Calculated properties

At the r2SCAN meta-GGA level, LaMn2SiN in Cmcm (+1.5% uniaxial strain along [100]) shows a largest atomic spin magnetic moment of 3.481 μB, an energy difference ΔE with respect to the unstrained lattice of 1.708 meV per atom and an applied uniaxial stress (σ > 0 for tension) of 2.270 GPa. According to HSE06 hybrid DFT, PbFeBa2N6 in P4/mmm, tetragonal has a largest atomic spin magnetic moment of 2.806 μB. According to DFT (PBEsol), CaCoF5 in C2/m (-1% biaxial strain in the (001) plane) has a largest atomic spin magnetic moment of 3.035 μB, an energy difference ΔE with respect to the unstrained lattice of 2.628 meV per atom and a mean in-plane stress σ_∥ (positive = tensile) of -2.303 GPa. At the DFT (PBEsol) level, GaCu2Fe in Fm-3m, cubic (external pressure of 6 GPa) shows a largest atomic spin magnetic moment of 2.555 μB. At the revPBE0 level, MnCdSSe in Pmm2, orthorhombic (ferromagnetic configuration) shows a largest atomic spin magnetic moment of 4.508 μB. At the DFT (PBEsol) level, Gd2CN2O2 in P-3m1, trigonal ((0001) in-plane biaxial strain of -1.6%) shows a largest atomic spin magnetic moment of 6.778 μB, an energy difference ΔE with respect to the unstrained lattice of 5.139 meV per atom and a mean in-plane stress σ_∥ (positive = tensile) of -3.480 GPa. According to PBEsol+U, CrZrSb in Pnma, orthorhombic (+0.8% uniaxial deformation along [010]) has a largest atomic spin magnetic moment of 3.851 μB. According to HSE06 hybrid DFT, MoNa3O4 in I-42m, tetragonal (constrained to the Na3CrO4 lattice) has a largest atomic spin magnetic moment of 0.685 μB. At the HSE06 hybrid DFT level, MnZnSnAgSe4 in C2, monoclinic (parallel spin alignment) shows a largest atomic spin magnetic moment of 4.225 μB. In the lab, Nb2CoBa3O9 (P-3m1) shows an ordered moment of 1.02 μB (for Co, 0.244 K, neutron powder diffraction). According to r2SCAN meta-GGA, Nb2CoBa3O9 in P-3m1, trigonal has a largest atomic spin magnetic moment of 2.694 μB. According to HSE06+D3(BJ), Zr2VS4Te2 in Cm has a largest atomic spin magnetic moment of 1.807 μB. At the DFT (PBEsol) level, Fe2Ru2V3 in C2/m, monoclinic (120-degree spiral spin configuration) shows a largest atomic spin magnetic moment of 1.220 μB and a total energy with respect to the ferromagnetically initialised state of 63.51 meV per Fe atom. Experiment gives unstrained MnSO4 (Cmcm) an ordered moment of 4.8 μB (for Mn, 4.2 K, neutron powder diffraction). According to PBEsol+U, α-MnSO4 ((001) in-plane biaxial strain of -2.4%) has a largest atomic spin magnetic moment of 4.698 μB. At the PBEsol+SOC level, CoUPbBaO6 in P4/nmm, tetragonal shows a largest atomic spin magnetic moment of 2.376 μB, a maximum absolute site-resolved orbital moment m_orb of 0.163 μB and an energy relative to the F-43m ordering of 40.88 meV per atom. At the DFT (PBEsol) level, MnNb2O6 in P42/mnm (on the lattice of CuNb2O6) shows a largest atomic spin magnetic moment of 3.957 μB. According to PBEsol+SOC, CrNiF6 in R-3 (-3% biaxial strain in the (0001) plane) has a largest atomic spin magnetic moment of 1.889 μB and a maximum absolute site-resolved orbital moment m_orb of 0.162 μB.